PW91 run on hexagonal WSi2 (P6222), +0.8% biaxial strain in the (0001) plane finished: V/N = 13.8 Å3/atom [experiment: unstrained WSi2 (I4/mmm): volume 13.48 Å³/atom (diffraction)]
SevenNet-0+D3(BJ) (machine-learned potential) run on SrCaHf2O6 (P4/mmm) finished: formation enthalpy = -3.43 eV/atom
PBEsol run on FeSe (P63/mmc), uniaxial [1-100] strain of -0.75% finished: V/N = 14.7 Å3/atom [experiment: unstrained FeSe (P63/mmc): volume 17.06 Å³/atom (diffraction)]
SevenNet-0 (machine-learned potential) run on PbSrS2 (R-3m) finished: V/N = 27.7 Å3/atom
PBE run on Bi2GaIn (P-4m2) finished: average electron speed at the Fermi level = 6.347 10⁵ m/s
PBEsol run on GeSi3C4 (P3m1), +0.75% biaxial strain parallel to (0001) (remark: without LO-TO splitting) finished: highest phonon wavenumber at q = 0 (without LO–TO splitting) = 887 cm⁻¹
PBE run on SnVSe4, two-dimensional structure finished: work function = 5.51 eV
MACE-MPA-0 (machine-learned potential) run on Zn5MgSe6 (Cm) finished: G_VRH = 23.05 GPa, E_Hill = 60.63 GPa